DFT results

HSE run on CaAl2C2 (#164), (0001) plane strained biaxially by -3.6%, remaining dimensions unchanged finished: computed band gap = 1.60 eV
HSE03 run on baddeleyite (ZrO2), at p = 15 GPa finished: computed smallest direct gap = 5.645 eV [lab value: ZrO2 (monoclinic, P21/c) at ambient pressure: smallest direct gap 5.3 eV (electron energy loss spectroscopy)]
OFR2 run on Cs2IrClBr5 (#107) finished: formation energy = -1.28 eV/atom
SOGGA11 run on TaRu (#129) finished: computed band gap = 0.00 eV
r²SCAN run on SrCa3Te3S (#38) finished: mean distance from Te to its 6 nearest neighbours = 3.188 Å
GGA-PBEsol run on Nb2CrMn (#225) finished: computed band gap = 0.00 eV
r²SCAN run on CaMg2Au3 (#123) finished: density of states within about 0.2 eV of the Fermi level = 0.342 states/eV per atom
HSE run on CsBiS2 (R3m) finished: computed smallest direct gap = 2.224 eV [lab value: CsBiS2 (β, CsSbS2 type, P21/c): band gap 1.43 eV]
AM05 run on Au2CdSnSeTe3 (#8) finished: volume = 31.3 Å³/atom
TM run on CaLa2SnN (#123) finished: formation energy = -1.08 eV/atom
MACE-MPA-0 (machine-learned potential) run on ScHf3Nb2 (#189) (remark: doubtful: the cell is unstable against strain in DFT) finished: elastic constant C11 = 99.51 GPa, elastic constant C12 = 147.8 GPa, elastic constant C13 = 85.48 GPa, elastic constant C33 = 180.9 GPa, elastic constant C44 = 30.00 GPa
GGA-PBEsol run on Sr3Ca5N4Se (#8) finished: volume = 23.7 Å³/atom
r²SCAN+D3(BJ)-ATM run on Al6GaP4As3 (#160) finished: formation energy = -0.65 eV/atom
r²SCAN run on ordered Mg0.75Zn0.25O (#187), +0.75% (0001) biaxial strain finished: computed band gap = 2.95 eV
MACE-MPA-0 (machine-learned potential) run on K2Sn2PSb (P3m1) finished: bulk modulus = 24 GPa
r²SCAN run on BaSr3Ag4P2As2 (#8) finished: density = 5.807 g/cm³, mean distance to the nearest neighbour = 2.831 Å, lattice constant a = 18.71 Å, lattice constant b = 4.499 Å, lattice constant c = 7.796 Å, β of the conventional cell = 114.6 °
GGA-PBEsol run on CdP2 (#33), -2.4% (001) biaxial strain finished: lowest optical phonon at the zone centre (negative if imaginary) = 55.58 cm⁻¹
revTPSS run on Hf2TiVN2 (#6) (remark: doubtful: it includes the strain energy of another functional's geometry) finished: formation energy = -1.18 eV/atom
HSE run on AgCuMgSnTe4 (I-4), +2% uniaxial strain along [001] finished: volume = 32.0 Å³/atom
PET-OMat-S (machine-learned potential) run on SrAg5 (#216), at p = 0.5 GPa finished: lowest optical phonon at the zone centre (negative if imaginary) = 46.53 cm⁻¹
MACE-MPA-0 (machine-learned potential) run on RbMoSO6 (P312) finished: lowest optical phonon at the zone centre (negative if imaginary) = 74.99 cm⁻¹
rMS-RPBEl run on LuHfN (#187) finished: volume = 16.6 Å³/atom
DFT-LDA run on K2In2PbSn (#99) (remark: doubtful) finished: density of states within about 0.4 eV of the Fermi level = 0.279 states/eV per atom
HSE run on VNi (#11) (remark: without LO-TO splitting) finished: highest zone-center phonon = 309 cm-1